Gd3Si2S8Br (C2/c): calculated and measured properties

### Density
| source | value | notes |
|---|---|---|
| r2SCAN | 4.55 g/cm³ | calculated |
| expt. | 4.632 g/cm³ | single crystal, calculated from X-ray cell |

### Volume
| source | value | notes |
|---|---|---|
| PBE+U | 22.85 Å³/atom | calculated |
| r2SCAN | 22.51 Å³/atom | calculated |
| expt. | 22.13 Å³/atom | diffraction |